| crystal | space group | functional | average volume per atom [Å³/atom] | experiment |
|---|---|---|---|---|
| WMnB | Pnma | r²SCAN | 10.6 | - |
| O3-Na3Ni2SbO6 | - | r²SCAN+U | 10.8 | - |
| Cs2MnBrCl4 | P4/mmm | r²SCAN+U+rVV10 | 34.1 | - |
| barium magnesium molybdenum oxide Ba2MgMoO6 | P-3m1 | r²SCAN+U | 14.8 | - |
| uranium silicide USi | Pnma | GGA-PBE | 19.6 | - |
| NaIO3 | Pnma | r²SCAN | 14.8 | volume = 14.94 Å³/atom (diffraction) |
| neptunium chloride NpCl4 | I4_1/amd | r²SCAN | 26.3 | volume = 25.38 Å³/atom (diffraction) |
| AgBF4 | I4_1/a | GGA-PBE | 13.3 | AgBF4 (Pnma): volume = 12.09 Å³/atom (diffraction) |
| B11 ZrAg | P4/nmm | r²SCAN | 20.0 | volume = 19.85 Å³/atom (diffraction) |
| manganese zinc nitride Mn2Zn2N | P4/mmm | r²SCAN | 12.9 | - |
| platinum rhodium oxide PtRhO4 | P2/m | r²SCAN | 10.6 | - |
| potassium nickel cobalt fluoride KNiCoF6 | P4_2/mmc | r²SCAN+U | 13.4 | - |
| lead zirconium fluoride PbZrF6 | Cmme | r²SCAN | 14.1 | - |
| Ti-Al compound Ti2Al | P6_3/mmc | r²SCAN | 16.4 | - |
| cesium beryllium oxide Cs2Be2O3 | Fmm2 | r²SCAN+rVV10 | 20.0 | - |
| mercury tin selenide Hg2SnSe4 | P-42m | r²SCAN+rVV10 | 28.7 | Hg2SnSe4 (I-4): volume = 27.55 Å³/atom (diffraction) |